Calculated properties

Q: What does HSE06+BSE give for SeOCl2 in P21/m (at 2 GPa)?
A: The electron–hole binding energy of the lowest direct excitonic state is 1.209 eV, the first bright exciton energy EX is 2.905 eV, the onset of the high-absorption region (α ≥ 10/μm) is 2.829 eV, the optical reflectance for 589 nm light is 15.06 % and the real refractive index (589 nm) is 2.268.

Task: estimate the HSE06 result for HgS₇Zn₆ in R3m (remark: doubtful: it includes the strain energy of another functional's geometry).
Answer: formation energy -0.8 eV/atom

Task: estimate the vdW-DF-cx result for K2ZnCl2Br2 in I4/mmm.
Answer: harmonic mean of the directional hole effective masses 1.748 m0

Task: estimate the r²SCAN result for As₃HfNi₄PTiZr in Pm (+1% (001) biaxial strain).
Answer: energy relative to the unstrained structure 2.272 meV atom⁻¹ and average in-plane stress (tensile positive) 2.499 GPa

Task: estimate the PET-OMAD-S (machine-learned potential) result for Au₂Ba₂Zn in C2/m (-1.6% (001) biaxial strain).
Answer: volume per atom 29 Å³/atom

Task: estimate the HSE06 result for La₂O₂PdSb₂Zn in P4̄m2 (same cell size and shape as La₂PdZnAs₂O₂).
Answer: mean density of states in a window of roughly ±0.2 eV centred on EF 0.267 states/eV per atom

Q: What does vdW-DF-C09 give for Ru2Ni in Pnma?
A: The mean density of states in a window of roughly ±0.4 eV centred on EF is 1.197 states/eV per atom.

Task: estimate the r²SCAN result for Ni₅Pd in P4/mmm (FM).
Answer: magnetic moment per atom 0.7 μB/atom

Task: estimate the MACE-MPA-0 (machine-learned potential) result for Co₂Ga₂Ir₂RuZn in P4mm.
Answer: volume per atom 13 Å³/atom

Task: estimate the HSE06 result for MgZnGa2Al2O8 in Imm2 (-1.5% biaxial strain in the (001) plane).
Answer: volume per atom 10 Å³/atom

Q: What does MN15 give for FLuO₃Se in P1̄?
A: The calculated minimum direct band gap is 7.314 eV and the median photon energy hν for optical transitions is 12.93 eV.

Task: estimate the PBEsol result for CoNi₄Si₃Y₂ in P4̄m2.
Answer: volume per atom 14 Å³/atom

Q: What does r²SCAN give for AgBiNa₂S₄ in P4/n (ordered P4̄ structure with 33% unlike-atom pairs) (remark: doubtful)?
A: The E − E(I4̄ ordering) is 13.85 meV atom⁻¹.

Q: What does r²SCAN give for Co₂Sb₂Y in I4/mmm?
A: The formation energy is -0.4 eV/atom.

Q: What does AK13 give for O₁₂Sc₆W in R3̄ (at 1.5 GPa) (remark: doubtful)?
A: The me* is 5.95 m0.

Q: What does rev-vdW-DF2 give for ordered InTe₀.₂₅Se₀.₂₅S₀.₅ in P1 (ordered Cm structure with 30% unlike-atom pairs)?
A: The energy measured from that of the Cm ordering with an unlike-pair fraction of 50% is 7.597 meV atom⁻¹.

Task: estimate the r²SCAN result for brookite titania in Pbca.
Answer: volume per atom 11 Å³/atom
In the lab, TiO2 (Pbca) shows a volume of 10.72 Å³/atom (diffraction).

Q: What does MEAM (force field) give for Co₂FeNi₃ in P4/mmm?
A: The bulk modulus is 196 GPa.

Q: What does PBEsol give for MnNiO₈Te₂ in P3̄m1 (remark: doubtful: the cell is unstable against strain in DFT)?
A: The stiffness matrix element C11 is 126.8 GPa, the stiffness matrix element C12 is 176.6 GPa, the stiffness matrix element C13 is 57.78 GPa, the stiffness matrix element C33 is 181.9 GPa and the stiffness matrix element C44 is 15.57 GPa.

Q: What does HSE06 give for IrPtRaSe₆ in P312?
A: The calculated bandgap is 0.0 eV.

Q: What does r²SCAN give for Cl₄FIn₂Ti in P4/mmm?
A: The magnetic moment per atom is 0.1 μB/atom.

Q: What does LDA give for Tl3PoF in Pm-3m?
A: The bulk modulus is 43 GPa.

Q: What does CAM-B3LYP give for CdCs₂GeTe₄ in I4̄2m?
A: The calculated minimum direct band gap is 4.592 eV.

Task: estimate the PET-OMAD-S (machine-learned potential) result for CN in Pnnm.
Answer: volume per atom 6 Å³/atom